Simulation summary

| Compound | Symmetry | System | Functional | Remark | Average volume per atom [Å3/atom] | measured |
|---|---|---|---|---|---|---|
| Ga4N3As | P3m1 | +1.5% biaxial strain in the (10-10) plane | DFT (r2SCAN) | - | 14.0 | - |
| cristobalite-like germanium diselenide | I-42d, tetragonal | - | WC | - | 26.5 | - |
| triclinic Cu2TeI2Br4 | P-1, triclinic | - | rVV10 | - | 31.1 | - |
| orthorhombic Ba5SSe4 | Immm, orthorhombic | - | DFT (PBEsol) | - | 34.6 | - |
| tetragonal PtRu | P4/mmm, tetragonal | - | DFT (LDA) | - | 13.9 | - |
| cubic Mg4SrBa | F-43m, cubic | - | WC | - | 31.5 | - |
| Ru8Ga | I4/mmm | - | hybrid DFT (HSE06) | - | 13.4 | - |
| rhombohedral double perovskite BiBa2SbO6 | - | biaxial ε∥ = +2%, (0001) plane | DFT (PBEsol) | - | 15.9 | unstrained BiBa2SbO6 (R-3): volume 15.66 Å³/atom (diffraction) |
| RePd8 | I4/mmm | - | DFT (r2SCAN) | - | 14.8 | - |
| rhombohedral KFrF2 | R-3m, rhombohedral | biaxial ε∥ = -1.2%, (0001) plane | DFT (PBEsol) | - | 23.0 | - |
| Ni2Pt | P-3m1 | - | hybrid DFT (HSE06) | doubtful | 13.2 | - |
| rhombohedral zinc hexafluorozirconate | R-3, rhombohedral | - | DFT (PBEsol) | - | 16.2 | - |
| monoclinic Bi2KCsO4 | C2, monoclinic | - | DFT (r2SCAN) | - | 22.4 | - |
| cubic BAs | F-43m | - | DFT (PBEsol) | - | 13.6 | volume 13.63 Å³/atom (diffraction) |
| monoclinic Au2Rb5CsBr4 | C2/m, monoclinic | biaxial ε∥ = -0.5%, (001) plane | PET-OMAD-S (machine-learned potential) | - | 41.1 | - |
| tetragonal B2NP | I-42d, tetragonal | biaxial ε∥ = -2.4%, (001) plane | SOGGA11 | - | 8.1 | - |